formula & space group & case & functional & V/N [Å3/atom] & measured \\
\hline
tetragonal EuNi$_4$P$_2$ & P4$_2$/mnm & - & PBE+U & 13.5 & - \\
α-Ti$_2$O$_3$ & - & - & r2SCAN meta-GGA & 10.4 & volume = 10.53 Å³/atom (diffraction) \\
Hg2Sn2STe3 & Pmmm & - & DFT (PBEsol) & 27.1 & - \\
trigonal ordered MoS$_{0.25}$Se$_{1.75}$ & P3m1 & (0001) plane strained biaxially by -1.6% & PBE+D3(BJ) & 18.9 & - \\
4H-Si & P6$_3$/mmc & - & DFT (PBEsol) & 20.0 & Si (Fd-3m): volume = 20.02 Å³/atom (300 K, diffraction) \\
perovskite KTaO$_3$ & - & - & PET-MAD-S 1.6 (machine-learned potential) & 12.7 & volume = 12.69 Å³/atom (298 K, diffraction) \\
orthorhombic VNiB$_2$ & Pnma & - & DFT (PBE) & 8.7 & - \\
AlB2P3 & Cmcm & - & rev-vdW-DF2 & 17.9 & - \\
tetragonal ordered Ba$_{0.5}$Sr$_{0.5}$HfO$_3$ & P4/mmm & (110) plane strained biaxially by +1.6% & RPBE & 15.2 & - \\
trigonal Zn$_3$SSe$_2$ & P3m1 & - & DFT (PBEsol) & 21.2 & - \\
Sr2HfTaO6 & P4/mmm & - & r2SCAN+rVV10 & 13.4 & - \\
α-cristobalite SiO$_2$ & P4$_1$2$_1$2 & +2.4% uniaxial deformation along [100] & r2SCAN meta-GGA & 14.8 & unstrained SiO2 (P41212): volume = 14.36 Å³/atom (301 K, diffraction) \\
trigonal ordered LiAl$_{0.25}$Ga$_{0.75}$O$_2$ & P$\bar{3}$m1 & - & MACE-MPA-0 (machine-learned potential) & 11.0 & - \\
monoclinic ordered Ge$_{0.25}$Si$_{0.75}$O$_2$ & C2 & - & DFT (PBE) & 15.3 & - \\
ScGe2TaO6 & Fm-3m & at 4.5 GPa & r2SCAN meta-GGA & 12.6 & - \\
polar orthorhombic ZrO$_2$ & - & (001) plane strained biaxially by -1% & DFT-LDA & 10.8 & unstrained ZrO2 (Pca21): volume = 11.28 Å³/atom (diffraction) \\